Calculated properties

| formula | symmetry | system | functional | remark | E_f [eV atom⁻¹] | measured |
|---|---|---|---|---|---|---|
| Zn4P2IBr | P3m1 | 1 + 1 superlattice | PET-OMat-S+D3(BJ) (machine-learned potential) | - | -0.38 | - |
| monoclinic NaAsSe2 | Cm | - | PET-OMAD-S (machine-learned potential) | - | -0.49 | - |
| SiGeTeS3 | P1 | 1 + 1 superlattice | optB88-vdW | doubtful: it includes the strain energy of another functional's geometry | -0.49 | - |
| tetragonal In4P2SbAs | P-4m2 | 2/2 SL | PBEsol | - | -0.14 | - |
| trigonal Co-Ni-Cu compound CoNi2Cu3 | P3m1 | - | WC | doubtful: it includes the strain energy of another functional's geometry | 0.03 | - |
| rhombohedral LaYCF | R-3m | 4/4 SL | PBEsol | - | -1.54 | - |
| PbTiN2 | Ima2 | - | r2SCAN | - | -0.77 | - |
| Li2Cu2TiS4 | Cm | 2 + 2 superlattice | PBE+rVV10L | - | -1.00 | - |
| trigonal K2Pb2PSb | P3m1 | - | PET-OMAD-S (machine-learned potential) | - | -0.26 | - |
| MoWB4 | P-3m1 | 4 + 4 superlattice | PW91 | doubtful: it includes the strain energy of another functional's geometry | -0.37 | - |
| indium sulfide (InS) | - | atomically thin sheet | vdW-DF-cx | doubtful: it includes the strain energy of another functional's geometry | -0.57 | - |
| trigonal scandium indium nitride (ScInN2) | P3m1 | 2/2 SL | PBEsol | - | -0.89 | - |
| kesterite Cu2ZnSnS4 | - | - | PW91 | - | -0.53 | formation enthalpy -467.6 kJ/mol |
| monoclinic LaScTaNbO8 | Cm | 2/2 SL | PBEsol | - | -3.15 | - |
| MoSe2 | - | sheet | PBE+D2 | - | -0.59 | - |
| monoclinic HfZrCN | Pm | 2/2 SL | r2SCAN+rVV10 | doubtful: it includes the strain energy of another functional's geometry | -1.64 | - |
| triclinic palladium platinum arsenide (PdPtAs4) | P-1 | 1/1 SL | MACE-MPA-0 (machine-learned potential) | - | -0.31 | - |
| tetragonal Cd4S2TeSe | P-4m2 | 1/1 SL | PBE+D3(BJ) | doubtful: it includes the strain energy of another functional's geometry | -0.54 | - |
| trigonal Zr4C2SeS | P-3m1 | 2/2 SL | MACE-MPA-0 (machine-learned potential) | - | -1.29 | - |
| TaNbVC2 | R3m | - | PBE | - | -0.55 | - |
| rhombohedral scandium gallium aluminum oxide (Sc2GaAlO6) | R3 | - | vdW-DF-cx | doubtful: it includes the strain energy of another functional's geometry | -3.14 | - |
| rhombohedral HfNbCN | R3m | - | RPBE | doubtful: it includes the strain energy of another functional's geometry | -1.04 | - |
| InGaO3 | R3c | - | r2SCAN+D3(BJ) | doubtful: it includes the strain energy of another functional's geometry | -1.98 | - |
| hexagonal potassium tin antimonide (KSnSb) | P63mc | - | PET-OMAD-S (machine-learned potential) | - | -0.34 | - |
| orthorhombic Cs2IBr | Pmma | 2/2 SL | PBEsol | - | -1.81 | - |
| cobalt telluride (CoTe2) | - | atomically thin sheet | SevenNet-l3i5 (machine-learned potential) | doubtful: it includes the strain energy of another functional's geometry | -0.17 | - |
| orthorhombic Pd2SiGe | Pmc21 | 1/1 SL | rSCAN | doubtful: it includes the strain energy of another functional's geometry | -0.45 | - |
| orthorhombic Sc2ZrAs2S2 | Pmmm | - | r2SCAN | doubtful: it includes the strain energy of another functional's geometry | -1.57 | - |
| monoclinic SrPbBiTaO6 | Cm | 1/1 SL | MACE-MPA-0 (machine-learned potential) | - | -2.24 | - |
| orthorhombic Hf-Pt-Ga compound Hf2PtGa | Pmmm | - | PBEsol | - | -0.70 | - |
| tetragonal Al2AsP | P4/mmm | 1/1 SL | PBE | - | -0.26 | - |
| hexagonal cesium calcium chloride (CsCaCl3) | P63/mmc | - | PBE | - | -2.28 | - |